DFT results

Na3Sn2ClF6 in #167 by r2SCAN meta-GGA -> volume 17.0 Å^3/atom
Na2ZnGe2Se6 in #140 by RPBE -> volume 29.9 Å^3/atom [experiment: volume = 25.62 Å³/atom (293 K, diffraction)]
BaNiF4 in Cmc21 by HSE06+D3 -> volume 14.4 Å^3/atom [experiment: volume = 14.59 Å³/atom (296 K, diffraction)]
B6P in #166 by vdW-DF3-opt2 -> volume 8.7 Å^3/atom